Simulation summary

stannic oxide (SnO2) (space group C222_1) | HSEsol | computed smallest direct gap 3.658 eV [lab value: SnO2 (rutile, P42/mnm): band gap 3.8 eV (powder, UV-vis-NIR diffuse reflectance)]
NiCu5Al2 (space group R-3m), -3% isotropic strain within the (11-20) plane | DFT (PBEsol) | volume 11.4 Å³ per atom
wurtzite gallium(III) phosphide (space group P6_3mc), +1% isotropic strain within the (0001) plane | DFT (PBEsol) | volume 20.8 Å³ per atom [lab value: unstrained GaP (F-43m): volume 20.24 Å³/atom (diffraction)]
LAO (LaAlO3) (space group I4/mcm), ε_[001] = +1%, uniaxial | DFT (PBE) | energy relative to the unstrained cell 0.806 meV/atom | uniaxial stress, positive in tension 2.332 GPa
Al3P2As (space group P3m1) | GFN1-xTB (tight binding) | volume 21.5 Å³ per atom
LuCo6Ge6 (space group P6/mmm) | DFT (PBE) | lattice constant a 5.077 Å | lattice constant c 7.820 Å
Ge7Se6Te (space group C2/m) | DFT (PBEsol) | volume 22.0 Å³ per atom
HfMnP (space group P4/nmm) | PET-OMat-S (machine-learned potential) | formation energy -1.04 eV per atom